Calculated properties

CsBeAs in C2/m / WC / volume 28.1 Å³ per atom
cubic palladium silicide Pd₂Si in Fm3̄m, No. 225 / HSE (remark: doubtful: it includes the strain energy of another functional's geometry) / energy relative to the P-62m structure 129.6 meV/atom
orthorhombic yttrium gold carbide YAuC₂ in Amm2, No. 38 / r²SCAN / density of states within about 0.2 eV of the Fermi level 0.218 states/eV per atom / mean Fermi velocity 5.188 10⁵ m/s / Drude plasma energy (mean over directions) 3.443 eV / resistivity times mean free path, ρλ (mean over directions) 24.41 10⁻¹⁶ Ω m²
tetragonal ordered AlP₀.₅As₀.₂₅Sb₀.₂₅ in I4̄2m, No. 121 / GGA-PBEsol / volume 23.0 Å³ per atom
Sc3AlN4 in Pm-3m, -1.5% uniaxial strain along [001] / HSE / volume 10.6 Å³ per atom
tetragonal ordered CaSnAs₀.₅P₀.₅ in P4mm, No. 99 / PET-MAD-S 1.6 (machine-learned potential) / volume 26.4 Å³ per atom
tetragonal Ni₃CuAl₂ intermetallic in P4/mmm, No. 123 / HSE / density of states within about 0.2 eV of the Fermi level 0.304 states/eV per atom
monoclinic AgHg₂InSe₃S in Cm, No. 8 / r2SCAN+SOC / energy of mixing from AgHg2InS4 and AgHg2InSe4 in the I-42m structure 1.690 meV/atom
Sr4Zn in Pm-3m / MS2 / volume 49.5 Å³ per atom
tetragonal ZnMnSn intermetallic in P4/nmm, No. 129 / GGA-PBEsol (remark: not the ground state) / elastic constant C13 58.69 GPa / elastic constant C33 204.4 GPa / elastic constant C44 34.10 GPa / largest spin moment on one atom 2.342 μB / Poisson's ratio (Hill average) 0.287 / longitudinal speed of sound in a polycrystal 4.466 km/s
gray Se, +0.75% strain applied along the [11̄00] axis / HSE06+D3 / calculated smallest direct gap 2.425 eV; vs experiment: unstrained Se (P3221): smallest direct gap = 1.95 eV (at an unstated temperature)
tetragonal Ca₂Pd intermetallic in I4/mmm, No. 139 / HSE (remark: doubtful: it includes the strain energy of another functional's geometry) / formation energy -0.53 eV per atom
orthorhombic ordered PbS₀.₇₅Te₀.₂₅ in Cmmm, No. 65 / r²SCAN / formation energy -0.61 eV per atom
orthorhombic La₂NiGa₃ intermetallic in Pmm2, No. 25 / GGA-PBEsol (remark: without LO-TO splitting) / highest zone-center phonon 214 cm⁻¹
orthorhombic hafnium chromium nitride Hf₂CrN₃ in Immm, No. 71, +0.75% (001) biaxial strain / MACE-MPA-0 (machine-learned potential) / lowest optical phonon at the zone centre (negative if imaginary) 102.3 cm⁻¹
orthorhombic Mo in Cccm, No. 66 / SOGGA / density of states within about 0.2 eV of the Fermi level 1.081 states/eV per atom